First-principles data

Task: estimate the vdW-DF2 result for CrFeO₆Sr₄ [C2/m] (-0.8% uniaxial strain along [001]) (remark: doubtful).
Answer: E_strained − E_unstrained 2.013 meV per atom and uniaxial tensile stress (negative in compression) -2.390 GPa

Task: estimate the vdW-DF result for BaP₆Pt [C2/m].
Answer: calculated electronic band gap 0.5 eV

Q: What does CAM-B3LYP give for orthorhombic copper cadmium germanium sulfide (+1% biaxial strain in the (010) plane, other dimensions held)?
A: The calculated lowest direct bandgap is 4.487 eV.
In experiments on unstrained Cu2CdGeS4 (orthorhombic wurtzite-like, Pmn21), the band gap is 2.05 eV (quoted from earlier experiment).

Q: What does PET-OMat-S (machine-learned potential) give for Co₃IrMo₄ [Pmm2]?
A: The average volume per atom is 13 Å^3/atom.

Q: What does r2SCAN meta-GGA give for BHf₄N₄Ti [I4/m]?
A: The density of states within about 0.2 eV of the Fermi energy is 0.269 states/eV per atom.

Q: What does DFT (PBEsol) give for BaLi₂Nb₂O₇ [I4/mmm]?
A: The average volume per atom is 12 Å^3/atom.

Task: estimate the DFT (PBEsol) result for Ga₂Ir₃Zr [P4/mmm] (at 5 GPa).
Answer: density of states within about 0.2 eV of the Fermi energy 0.367 states/eV per atom, Hill-averaged shear modulus GH 97.76 GPa, aggregate Young's modulus Y (VRH) 260.7 GPa, elastic stiffness coefficient c13 205.9 GPa, elastic stiffness coefficient c33 397.4 GPa and elastic stiffness coefficient c44 104.2 GPa

Q: What does TASK give for B₂O₆PtSr [R3̄] (-3.6% biaxial strain in the (0001) plane)?
A: The calculated lowest direct bandgap is 3.341 eV.